cubic perovskite SrGeO3 by SCAN => reflectance at 589 nm 13.18 %, refractive index at 589 nm 2.118, extinction coefficient at 589 nm 0.191, refractive index at 193 nm 2.273, extinction coefficient at 193 nm 0.208
full-Heusler AlCo2Fe by PBEsol+DMFT => largest lasting moment of a d shell in the paramagnet 2.563 μB, largest instantaneous moment of a d shell 2.776 μB
PbSrH2O2ClBr (P3m1), 2 + 2 superlattice by HSE => median energy of the optical transitions 8.742 eV
LaAuAlGa2 (Imm2) by HSE => computed band gap 0.00 eV
chalcopyrite ZnGeAs2 (I-42d) by PET-OMAD-S (machine-learned potential) => volume 22.4 Å³/atom; vs experiment: volume 22.40 Å³/atom (diffraction)
AmLaI6 (P-6), 1 + 1 superlattice by BLYP+U+SOC => largest spin moment on one atom 5.642 μB, largest orbital moment on one atom, in size 2.322 μB
In2BiYO6 (P-3m1), 1 + 1 superlattice by MACE-MPA-0 (machine-learned potential) => formation energy -2.11 eV/atom
CdFe3 (Pm-3n) by MACE-MPA-0 (machine-learned potential) => formation energy 0.36 eV/atom
AuPdPtTi (I-4m2) by LAK (remark: doubtful: it includes the strain energy of another functional's geometry) => formation energy -0.57 eV/atom
PtNiLa2Ge4 (C2/m), 2 + 2 superlattice by SevenNet-l3i5 (machine-learned potential) => shear modulus (Hill average) 27.02 GPa, Young's modulus (Hill average) 73.42 GPa, Poisson's ratio (Hill average) 0.359, longitudinal speed of sound in a polycrystal 3.851 km/s, transverse speed of sound in a polycrystal 1.808 km/s, elastic Debye temperature 220.8 K
orthorhombic NiTiSi by HSE => volume 12.9 Å³/atom; vs experiment: volume 13.19 Å³/atom (diffraction)
PtIr3Eu2 (R-3m) by r²SCAN => formation energy -0.74 eV/atom